Simulation summary

At the WC level, Bi5CN4 [I4/m, #87] (remark: doubtful: it includes the strain energy of another functional's geometry) shows a formation enthalpy of 0.75 eV/atom. At the PBEsol level, CaCrRh2 [P4/mmm, #123] shows a compression modulus of 129 GPa. According to revTPSS, ordered PdGe0.5Si0.5 [Pmc2_1, #26] has an electronic density of states near the Fermi level (within about 0.2 eV) of 0.288 states/eV per atom. At the HSE06 level, Na2ScBiSe2S2 [P2/m] shows a shortest Se nearest-neighbour distance of 2.743 Å and a longest Se–X distance (X = first-shell neighbor) of 2.975 Å. According to r2SCAN+D3(BJ), V2CAs2 [R-3m, #166] has an a of 2.969 Å, a c-axis length of 28.63 Å, a crystallographic density D_x of 6.011 g/cm3, an avg. NN distance r_NN of 2.252 Å, a shortest As nearest-neighbour distance of 2.579 Å and a longest As–X distance (X = first-shell neighbor) of 2.579 Å. At the PET-OMat-S+D3(BJ) (machine-learned potential) level, C8H28F6N2O4V2 [P-1] (at 2 GPa) (remark: without LO-TO splitting) shows a highest phonon wavenumber at q = 0 (without LO–TO splitting) of 3163 cm-1. At the LDA level, fcc Ar shows a calculated bandgap of 8.39 eV. In the lab, it shows a band gap of 14.19 eV (fcc). According to HISS, AgIrS2 [P-3m1, #164] has an electron band mass of 0.31 m₀. According to WC, Sc4CdCu2Zn [R-3m, #166] has an electronic density of states near the Fermi level (within about 0.2 eV) of 0.898 states/eV per atom. At the MS-B86bl level, MnIrNiAl [Pmmm, #47] (remark: doubtful: it relaxed to a cell whose proportions differ from the given one's by over 8%) shows a formation enthalpy of -0.57 eV/atom. At the HSE06 level, LaCa6 [R-3, #148] shows a formation enthalpy of 0.05 eV/atom. At the rev-vdW-DF2 level, H4CuO2Cl2 [Pmna, #53] (7.5 GPa) shows a magnetization M of 0.11 μB/atom. At the r2SCAN level, CaSiBr6 [R-3, #148] shows a calculated minimum direct band gap of 2.537 eV. At the PBEsol+D3(BJ) level, MgGeO3 [P2_1/m, #11] (4 GPa) shows a calculated minimum direct band gap of 3.488 eV. In the lab, MgGeO3 (Pbca) at ambient pressure shows an optical gap of 5.68 eV (polycrystal, 295 K, diffuse reflectance). At the SCAN+rVV10 level, Zr2SnSSe5 [Cm, #8] (remark: doubtful: the gap is so narrow that the bands may be inverted) shows an orientationally averaged effective hole mass (harmonic average) of 0.590 m₀. According to HSE06, K2NiF4-type Ba2SnO4 (under +1.5% shear between [110] and [001]) has an avg. NN distance r_NN of 2.229 Å, a shortest Sn nearest-neighbour distance of 2.061 Å and a longest Sn–X distance (X = first-shell neighbor) of 2.077 Å. According to MACE-MPA-0 (machine-learned potential), MgCdSe2 [P4/mmm] has a compression modulus of 62 GPa. According to HSE06, Mg2SnSiN4 [I-42m, #121] (+1% [001] uniaxial strain, lateral dimensions fixed) has an avg. NN distance r_NN of 1.883 Å, a shortest N nearest-neighbour distance of 1.767 Å and a longest N–X distance (X = first-shell neighbor) of 1.767 Å. At the HSE06 level, LuIrFeB2 [I-4m2, #119] shows an electronic density of states near the Fermi level (within about 0.2 eV) of 0.201 states/eV per atom. At the r2SCAN level, Mn3Pb [Pm-3m, #221] (remark: not the ground state) shows an electronic density of states near the Fermi level (within about 0.2 eV) of 1.149 states/eV per atom, a Fermi velocity averaged over the Fermi surface of 3.128 10⁵ m/s, a spin polarization near the Fermi level of -70.11 %, an elastic tensor component C12 of 51.34 GPa, an elastic tensor component C44 of 32.31 GPa and a highest spin moment of any atom of 3.943 μ_B. At the PBEsol level, Pb2Y2ZnW2O12 [R-3] (+1% biaxial strain in the (0001) plane) shows an orientationally averaged effective hole mass (harmonic average) of 0.948 m₀, an elastic strain energy of 2.044 meV/atom and an avg. in-plane stress (+ = tension) of 2.821 GPa. According to WC, Pd3Fe [P6_3/mmc, #194] has a calculated bandgap of 0.00 eV. When Pd3Fe (Pm-3m) is measured, the band gap is 0 eV (a metal, no gap). According to r2SCAN, CoAg [P4/nmm, #129] (remark: doubtful: it relaxed to a cell whose proportions differ from the given one's by over 8%) has an elastic tensor component C12 of 82.90 GPa, an elastic tensor component C13 of 123.9 GPa, an elastic tensor component C33 of 151.8 GPa, an elastic tensor component C44 of 64.72 GPa, a highest spin moment of any atom of 2.006 μ_B and an atomic orbital magnetic moment (most magnetic element) of 0.080 μ_B. At the MACE-MPA-0 (machine-learned potential) level, MgZnPI [Pmm2, #25] (remark: without LO-TO splitting) shows a highest phonon wavenumber at q = 0 (without LO–TO splitting) of 348 cm-1.